Simulation summary

LAK run on TiNi5Sb (space group P4/mmm) finished: average DOS within approximately ±0.2 eV of the Fermi level = 0.581 states/eV per atom
GGA-PBEsol run on rhombohedral Cl6PdPt (space group R-3) finished: bulk modulus = 39 GPa
GGA-PBEsol run on tetragonal AlMoNbTi (space group P4mm) finished: bulk modulus = 163 GPa
HSE06 hybrid DFT run on tetragonal Bi2ClIO2 (space group P4mm) finished: calculated band gap = 2.29 eV [measured: Bi2ClIO2 (alloy, P4/nmm): band gap = 1.86 eV (optical absorption edge)]